Calculated properties

We ran AM05 on tetragonal cesium superoxide and found that its V/N is 23.6 Å³/atom. Measurements on it find a volume of 24.55 Å³/atom (diffraction).

We ran OFR2 on Cr3Si in Pm-3n and found that its net spin moment is 0.00 μB per atom.

When YNiAl2 in Cmcm is calculated with rVV10, the unit-cell parameter a is 4.070 Å, the lattice constant b is 10.290 Å and the unit-cell parameter c is 6.877 Å.

When L12-ordered Mn₃Ir is calculated with r²SCAN, the energy required to separate the solid into free neutral atoms is 4.56 eV per atom.